Simulation summary

When Mo2Ir (Fm-3m) (on the lattice of Mo2Co) is calculated with r2SCAN, the N(E) within ~0.2 eV of EF is 0.684 states/eV per atom and the ⟨vF⟩ is 4.910 10⁵ m/s. When La4Al3FeO12 (Im-3m) (+1.2% biaxial strain in the (001) plane) is calculated with PBEsol, the net spin moment is 0.25 Bohr magnetons per atom. When MoW3S4Se4 (Pmm2, orthorhombic) (under 2 GPa pressure) is calculated with rev-vdW-DF2, the longest S–X distance (X = first-shell neighbor) is 2.426 Å and the dilatation ΔV/V is -3.767 %. When an atomically thin sheet of zirconium chloronitride (in-plane uniaxial ε = +0.75%, ⊥ shortest lattice translation) is calculated with r2SCAN (remark: without LO-TO splitting), the highest phonon wavenumber at q = 0 (without LO–TO splitting) is 669 cm-1. When Al2TaTi5C4 (P3m1, trigonal) is calculated with PBEsol, the cell volume per atom is 12.5 A^3/atom. We ran PBE on NbTaC2 (P-6m2, hexagonal) and found that its unit-cell parameter a is 3.055 Å, its cell length c is 11.51 Å, its calculated density is 10.63 g cm⁻³, its average nearest-neighbour interatomic distance is 2.273 Å, its minimum first-shell distance around Ta is 2.271 Å and its longest Ta–X distance (X = first-shell neighbor) is 2.279 Å. When Co2Cu (P-3m1) (+3% biaxial strain in the (0001) plane, other dimensions held) is calculated with PBEsol, the calculated energy gap is 0.00 eV. We ran r2SCAN on Al2BiLaO6 (I-42m, tetragonal) (biaxially strained by +3.6% in the (001) plane, cell otherwise fixed) and found that its average nearest-neighbour interatomic distance is 2.054 Å, its minimum first-shell distance around O is 1.904 Å and its longest O–X distance (X = first-shell neighbor) is 1.977 Å. When a sheet of HfZrSe6 (+2% biaxial strain in its plane) is calculated with PBEsol, the strain energy Es is 6.909 meV atom⁻¹ and the average in-plane stress σ2D (+ tensile, − compressive) is 2.208 N/m. When NiPdTi2Si2 (P21/m, monoclinic) is calculated with PET-OMat-S (machine-learned potential), the B0 is 165 GPa. When terbium monotelluride (I4/mmm, tetragonal) is calculated with SevenNet-l3i5 (machine-learned potential) (remark: not the ground state), the cell volume per atom is 29.5 A^3/atom. As measured, TbTe (Fm-3m) has a volume of 28.89 Å³/atom (diffraction). When InB3P4 (P-43m, cubic) is calculated with PBEsol, the ΔEf is 0.04 eV/atom. We ran MACE-MPA-0 (machine-learned potential) on AlInSc2O6 (R3, rhombohedral) and found that its cell volume per atom is 11.4 A^3/atom. When sodium tetrahydridogallate (P42/nmc, tetragonal) is calculated with MACE-MPA-0 (machine-learned potential), the lowest optical-branch frequency at the BZ center (negative for an imaginary mode) is -350.5 cm-1. We ran r2SCAN on BiTh2N2 (I4/mmm, tetragonal) (under 2 GPa pressure) and found that its cell volume per atom is 22.8 A^3/atom. Experimentally, BiTh2N2 (I4/mmm) at ambient pressure has a volume of 22.62 Å³/atom (diffraction). When rutile VO2 (P42/mnm) (spins alternating (101) planes) is calculated with PBE, the cell volume per atom is 9.9 A^3/atom. Experimentally, VO2 (P42/mnm) has a volume of 9.77 Å³/atom (diffraction). We ran PBE+D3 on Al2PAs (R3m, rhombohedral) and found that its effective mass of electrons is 0.31 mₑ. We ran revPBE on SnMgAs2 (R3m, rhombohedral) (+1.5% strain applied along the [11-20] axis) (remark: doubtful) and found that its N(E) within ~0.2 eV of EF is 0.058 states/eV per atom. We ran r2SCAN on CsCl-type RuHf (remark: without LO-TO splitting) and found that its highest phonon wavenumber at q = 0 (without LO–TO splitting) is 170 cm-1. When Th2N2BrCl (P21/m) (-1.5% biaxial strain in the (001) plane) is calculated with PBEsol, the effective mass of electrons is 0.61 mₑ. We ran PET-OMat-S (machine-learned potential) on Ni2PdCoFe4 (Amm2, orthorhombic) and found that its cell volume per atom is 12.0 A^3/atom. We ran PBEsol on an atomically thin sheet of BiSbTe3 (biaxial in-plane strain ε = +0.8%) and found that its IP is 5.15 eV. When PtGe2Te3 (Immm, orthorhombic) is calculated with PET-OMat-S (machine-learned potential), the ΔEf is -0.09 eV/atom. We ran rev-vdW-DF2 on CsCl-type ruthenium monoaluminide (with the lattice vectors of RuGa) and found that its elastic stiffness constant C44 is 113.7 GPa, its VRH Poisson's ratio is 0.272, its longitudinal acoustic velocity (polycrystalline average) is 6.411 km s⁻¹, its isotropic aggregate VS is 3.589 km s⁻¹ and its Debye temperature (elastic) is 494.9 K. Experimentally, unstrained RuAl (Pm-3m) has a Poisson's ratio of 0.28 (polycrystal, experimental column of Table 8).